Compound	Symmetry	Case	experimental value	Theory	Remark	Result
InAlPSb	Pm	-	-	PET-OMAD-S+D3(BJ) (machine-learned potential)	-	volume 26.1 Å³/atom
AuTe₂I	Pmma	+2.4% equibiaxial strain in (001), other strain components zero	-	GGA-PBEsol	-	energy relative to the unstrained cell 9.526 meV/atom; mean in-plane stress, positive in tension 2.023 GPa
In2TeSe	-	sheet, +3% biaxial strain in its plane	-	SevenNet-0 (machine-learned potential)	-	energy relative to the unstrained cell 10.80 meV/atom; mean in-plane stress, positive in tension 1.375 N/m
manganese(II) selenide	R-3m	-	-	r²SCAN	-	largest spin moment on one atom 4.300 μB
BaCdSn₂O₆	R3	-	-	GGA-PBE	-	volume 15.1 Å³/atom
W4AlN5	I4/m	at 3 GPa	-	GGA-PBEsol	-	volume 9.7 Å³/atom
ZrNbCN	P4mm	P4mm-ordered, unlike-pair fraction 17%	-	r2SCAN+D3(BJ)-ATM	-	formation energy -1.23 eV/atom
bismuth nickelate	R3c	magnetic ordering: ferromagnetic	-	GGA-PBE	-	volume 11.7 Å³/atom
InFeO3	P63/mmc	-3% biaxial strain in the (0001) plane	unstrained InFeO3 (P63/mmc): a = 3.327, c = 12.175 Å (296 K, diffraction)	GGA-PBEsol	-	lattice constant a 3.207 Å; lattice constant c 12.13 Å; density 6.722 g/cm³; mean distance to the nearest neighbour 1.942 Å; shortest distance from O to its first shell of neighbours 1.852 Å; longest distance from O to its first shell of neighbours 1.926 Å
cubic barium plumbate	-	-	BaPbO3 (C2/m): volume = 15.47 Å³/atom (diffraction)	r²SCAN	-	volume 16.0 Å³/atom
Fe2CoCu	Pmmm	-	-	WC	-	density of states within about 0.4 eV of the Fermi level 1.075 states/eV per atom; spin polarisation near the Fermi level -16.81 %; largest spin moment on one atom 2.361 μB
AlB₆N₄P₃	Cm	-	-	GGA-PBEsol	doubtful	density of states within about 0.4 eV of the Fermi level 0.096 states/eV per atom